DFT results

[r²SCAN+D3(BJ)] Sn2TaTi3 (No. 164): density of states within about 0.4 eV of the Fermi level = 0.735 states/eV per atom
[PET-OMat-S+D3(BJ) (machine-learned potential)] AsGa4InP4 (No. 160): elastic constant C44 = 36.06 GPa, Poisson's ratio (Hill average) = 0.266, Vickers hardness (empirical estimate) = 6.228 GPa, longitudinal speed of sound in a polycrystal = 5.349 km/s, transverse speed of sound in a polycrystal = 3.021 km/s, elastic Debye temperature = 358.3 K
[r²SCAN+rVV10] NbPd2 (Immm): density of states within about 0.4 eV of the Fermi level = 0.609 states/eV per atom
[LDA+U] F6SrZn2 (No. 162): volume = 13.4 Å³ per atom
[DFT (r2SCAN)] AlAs3In3P (No. 6): lattice constant a = 7.274 Å, lattice constant b = 4.207 Å, lattice constant c = 7.291 Å
[r²SCAN+SOC] Cr3Ir (No. 223): density of states within about 0.4 eV of the Fermi level = 1.293 states/eV per atom
[DFT (r2SCAN)] FeSi-type ruthenium monosilicide (No. 198), Li substituting for Ru, 1 out of 16: substitution energy = 0.60 eV
[hybrid DFT (HSE06)] infinite-layer SrCuO2 (P4/mmm): density of states within about 0.4 eV of the Fermi level = 0.140 states/eV per atom
[hybrid DFT (HSE06)] lead iron tantalate (Pb2FeTaO6) (No. 38) (remark: not the ground state): calculated widest gap near the Fermi level = 2.208 eV, calculated gap between filled and empty levels = 2.208 eV, largest spin moment on one atom = 4.124 μB [observed: Pb2FeTaO6 (alloy, R3m): ordered moment 3.08 μB (for Fe, 10 K, neutron powder diffraction)]
[DFT-PBEsol] Al2PtSr (No. 166): bulk modulus = 66 GPa
[DFT (LDA)] molybdenum (Mo) (No. 229), substitutional Li, 1 out of 32 (remark: doubtful: it includes the strain energy of another functional's geometry): substitution energy = 0.88 eV
[SOGGA] (101)-oriented Nb5Te4 surface (No. 87), 10.3 Å slab: calculated band gap = 0.00 eV
[r²SCAN+D3(BJ)-ATM] (100)-oriented AlB2N2P surface (No. 119), 8.9 Å slab: surface energy = 1.63 J/m²
[DFT-PBEsol] lithium cadmium borate (LiCdBO3) (No. 2), (001) surface plane, 5.5 Å slab: electron affinity = 3.12 eV
[M06-SX] beryllium selenide (BeSe) (No. 129): calculated widest gap near the Fermi level = 3.703 eV, calculated gap between filled and empty levels = 3.703 eV [observed: BeSe (F-43m): band gap 4.0 eV]
[DFT-PBEsol] AsGa2In5Sb6 (No. 8), neutral missing Ga atom (next to 4 Sb), 42-atom cell, μi = μi(pure element): defect formation energy = 2.25 eV